Computed values

| Crystal | Symmetry | Case | Functional | Mean atomic volume [Å³ per atom] | experimental value |
|---|---|---|---|---|---|
| LaScSe2 | R3m | - | PBEsol | 23.4 | - |
| La3Au3Bi2SbH3 | R3 | - | HSE06 | 21.6 | - |
| V4PdZn intermetallic | P4/mmm | - | PBEsol | 13.4 | - |
| rutile titanium(IV) oxide | P4_2/mnm | - | AM05 | 10.4 | volume 10.41 Å³/atom (diffraction) |
| zinc monoxide (ZnO) | I4/m | - | r2SCAN | 14.0 | ZnO (P63mc): volume 11.90 Å³/atom (293 K, diffraction) |
| chalcopyrite cadmium germanium diphosphide | I-42d | -1% uniaxial strain along [001] | optB88-vdW | 23.4 | unstrained CdGeP2 (I-42d): volume 22.15 Å³/atom (diffraction) |
| indium gallium aluminum nitride In3GaAl2N6 | P3m1 | +2.4% biaxial strain in the (0001) plane | AM05 | 13.5 | - |
| palladium nickel silicide PdNi3Si2 | P4mm | - | LDA | 11.6 | - |
| rubidium calcium tantalum oxide RbCa2TaO5 | Immm | - | MACE-MPA-0 (machine-learned potential) | 15.1 | - |
| Nb3Ru2Mo intermetallic | Amm2 | - | PET-OMat-S (machine-learned potential) | 16.4 | - |
| CrAu4 | C2/m | - | HSE06 | 17.3 | - |
| DyHBr2 | P6_3/mmc | - | r2SCAN+D3(BJ) | 22.0 | - |
| Si | Ia-3 | at 2 GPa | LDA | 17.3 | Si (Ia-3) at ambient pressure: volume 18.26 Å³/atom (diffraction) |
| Li2Na2Cs4TeSe3 | Fmm2 | at 4.5 GPa | MS-PBEl | 29.2 | - |
| indium monophosphide (InP) | P4/nmm | - | HSE06+D3(BJ) | 20.6 | InP (F-43m): volume 25.41 Å³/atom (diffraction) |
| In2Zr2Sc4ON | I4/mmm | - | vdW-DF2 | 19.0 | - |